{"formula": "Ti3Nb3Si2", "sg": "R32", "xc": "r²SCAN", "mean atomic volume [Å^3/atom]": 16.1}
{"formula": "Ag3CuS2", "sg": "P1", "measured": "Ag3CuS2 (I41/amd): volume 18.41 Å³/atom (diffraction)", "xc": "r²SCAN", "mean atomic volume [Å^3/atom]": 20.9}
{"formula": "MnNi4Ga3", "sg": "R-3m", "xc": "r²SCAN", "mean atomic volume [Å^3/atom]": 12.0}
{"formula": "CrRu5Si4", "sg": "P4/mmm", "xc": "r²SCAN", "mean atomic volume [Å^3/atom]": 12.6}
{"formula": "Ti3Sn2O10", "sg": "Cmm2", "xc": "r²SCAN", "mean atomic volume [Å^3/atom]": 11.1}
{"formula": "CsNp2F7", "sg": "Amm2", "xc": "r2SCAN+U", "mean atomic volume [Å^3/atom]": 20.9}
{"formula": "KNbMoO6", "sg": "P3", "xc": "r²SCAN", "mean atomic volume [Å^3/atom]": 15.6}
{"formula": "RbIn2SnBr5", "sg": "Cmc21", "xc": "r2SCAN+rVV10", "mean atomic volume [Å^3/atom]": 38.3}
{"formula": "CaInGa2", "sg": "P4/mmm", "xc": "r²SCAN", "mean atomic volume [Å^3/atom]": 21.8}
{"formula": "Li2PbUSe4", "sg": "P2/m", "xc": "r²SCAN", "mean atomic volume [Å^3/atom]": 24.9}
{"formula": "Sc3CuZn3", "sg": "Imm2", "xc": "r²SCAN", "mean atomic volume [Å^3/atom]": 17.9}
{"formula": "Pd5Al2Ge", "sg": "Pbam", "xc": "r²SCAN", "mean atomic volume [Å^3/atom]": 14.6}